HSE06 predicts that NaHgSe in C2/m, No. 12 (remark: doubtful: it includes the strain energy of another functional's geometry) has an enthalpy of formation of -0.7 eV atom⁻¹.
In the lab, C6H10Cl4N4Pt (P-1) shows a volume of 12.15 Å³/atom (293 K, diffraction). rVV10 gives C6H10Cl4N4Pt in P-1, No. 2 a volume of 12 A^3/atom.
PBEsol predicts that MgGeTeO6 in P312, No. 149 (remark: without LO-TO splitting) has an ω_max(Γ) of 689 cm-1.
r2SCAN+SOC predicts that W3In in P4/mmm, No. 123 has a volume of 17 A^3/atom.